formula & symmetry & case & theory & remark & result & experiment \\
\hline
ZrAsP & P4/nmm & - & a learned potential, harmonic, on a structure that the potential relaxed and DFT didn't & - & lowest optical phonon at Γ (negative if imaginary) by a learned potential 65 cm⁻¹; highest phonon at Γ without the LO shift by a learned potential 338 cm⁻¹; lowest phonon among the waves that double the cell (negative if imaginary) by a learned potential 36 cm⁻¹; most imaginary phonon (negative, or 0 if there is none) by a learned potential 0 cm⁻¹; top of the phonon spectrum by a learned potential 340 cm⁻¹; mean phonon frequency by a learned potential 206 cm⁻¹ & - \\
Zn4P6ON12 & I-43m & (321) surface & r²SCAN & may be polar & surface energy 2.13 J/m2 & - \\
BaPd$_{3}$Ga$_{2}$ intermetallic & P6/mmm & - & r²SCAN & - & density 8.56 g/cm³; energy above competing phases -53 meV/atom; cohesive energy 4.11 eV/atom; states at Fermi level 0.22 per eV per atom & - \\
Hf2Se & P-3m1 & - & r2SCAN+rVV10 & - & volume 20.7 Å³/atom & - \\
NaBa2VO5 & P21/m & - & r²SCAN & - & net magnetic moment 0.00 μB/atom & - \\
(0001) surface of osmium strained by +1.8% and held at 280 °C under a pressure of 10000 Pa & - & - & VASP (RPBE) & - & lowest exchange energy with the second layer 0.00 eV; barrier of O + H 1.53 eV; barrier of OH + H 1.01 eV; log10 of the cleaning time in seconds 1.45 & - \\
−2% strained Pd(111) at 180 °C & - & - & VASP (RPBE) & - & d-band centre -1.61 eV; lowest exchange energy with the second layer 0.00 eV; CO adsorption energy -1.62 eV; CO coverage 0.27 ML & - \\
InGeAsO$_{6}$ & P312 & - & r²SCAN & - & density 6.30 g/cm³; energy above competing phases -17 meV/atom; cohesive energy 4.60 eV/atom & - \\
NbPS & Immm & compare: mixture & LDA & - & volume in LDA 15.53 Å³ per atom; formation energy in LDA -0.986 eV per atom & volume = 16.08 Å³/atom (diffraction) \\
MoS$_{2}$ containing 10^20 Ta atoms/cm³, grown at 900 °C and anion richness 0.75 (0 = anion-poor, 1 = anion-rich) & - & - & VASP (PBEsol) & - & log10 of the holes per cm³ 20.00; log10 of the solubility per cm³ 20.93; supersaturation -0.580 eV & - \\
cesium calcium fluoride (Cs$_{2}$CaF$_{4}$) & I4/mmm & - & r²SCAN & - & formation energy -3.49 eV/atom & - \\
BaAl$_{4}$ intermetallic & I4/mmm & (100)-oriented surface & r2SCAN+rVV10 & - & surface energy 0.96 J/m2 & - \\